With HSE03, we obtain for monoclinic lead mercury sulfide PbHg5S6 (Pm, no. 6) a calculated band gap of 0.76 eV.
Calculations on monoclinic NaHSeO4 (sodium hydrogen selenate) (P21/c, no. 14) (under uniaxial strain of -1.2% in the [001] direction) with SevenNet-0+D3(BJ) (machine-learned potential) yield an atomic volume of 13.0 A^3/atom. In experiments on unstrained NaHSeO4 (P21/c), the volume is 13.01 Å³/atom (diffraction).
Calculations on tetragonal Cd-Pd-Au compound CdPd6Au (P4/mmm, no. 123) with rVV10 yield a calculated band gap of 0.00 eV.
Calculations on orthorhombic titanium tin selenide TiSnSe4 (Imma, no. 74) with PBEsol yield a unit-cell parameter a of 7.013 Å, a b of 7.681 Å, a c-axis lattice parameter of 10.73 Å, a crystallographic density Dx of 5.544 g/cm3, a mean distance to the closest neighbouring atom of 2.584 Å and a smallest first-neighbour distance of tin of 2.706 Å.
With HSE06@PBE, we obtain for monoclinic SiGeN2O (P21, no. 4) (biaxial ε∥ = +2%, (100) plane) a calculated band gap of 5.11 eV.
With PBE, we obtain for cubic SnAsF (F-43m, no. 216) an atomic volume of 20.1 A^3/atom.
With PET-MAD-S 1.6 (machine-learned potential), we obtain for cubic Ni-Ag-Sn compound Ni2AgSn (Fm-3m, no. 225) (under uniaxial strain of -1.5% in the [111] direction) a strain energy per atom of 1.933 meV atom⁻¹ and a longitudinal stress in uniaxial tension (+) or compression (−) of -2.914 GPa.
Calculations on hexagonal tantalum aluminum carbide Ta2Al3C4 (P63/mmc, no. 194) (under uniaxial strain of +2% in the [1-100] direction) with r²SCAN yield a calculated band gap of 0.00 eV.